Computed values

## tetragonal RbMgAs in P4/nmm
r²SCAN results
volume: 28.7 A^3/atom

## SrFeCoSi2 in I-4m2
PET-OMat-S (machine-learned potential) results
remark: without LO-TO splitting
ω$_{max}$(Γ): 406 cm-1

## tetragonal TiRuFeAl in I-4m2
r²SCAN results
volume: 13.2 A^3/atom

## orthorhombic Y$_{2}$Co$_{2}$In in Immm
r²SCAN results
net magnetization: 0.39 Bohr magnetons per atom

## 3R-AgInO$_{2}$, +2% [11-20] uniaxial strain
PBEsol results
volume: 14.7 A^3/atom
experimental value: unstrained AgInO2 (R-3m): volume = 14.63 Å³/atom (diffraction)

## tetragonal BeTe in P4$_{2}$/mnm, pressurized to 1 GPa
RS-DDH results
calculated band gap: 2.74 eV
experimental value: BeTe (F-43m) at ambient pressure: band gap = 2.8 eV

## monoclinic Sn$_{2}$SeS$_{3}$ in C2
HSE12s results
remark: doubtful: it includes the strain energy of another functional's geometry
formation energy referenced to the I-42d phases of SnSe$_{2}$ and SnS$_{2}$: 1.763 meV per atom

## monoclinic ScGa in P2$_{1}$/m
r²SCAN results
volume: 19.9 A^3/atom
experimental value: ScGa (Cmcm): volume = 19.98 Å³/atom (diffraction)